HSEsol gives Bi3 S6 Sb1 (#160) a theoretical band-gap energy of 0.84 eV.

HSE06@PBE predicts that ordered Sb₂S₁.₅Se₁.₅ (#10) has a theoretical band-gap energy of 0.50 eV. In the lab, Sb2S1.5Se1.5 (alloy, Pnma) shows a band gap of 1.33 eV (nanostructure, optical absorption).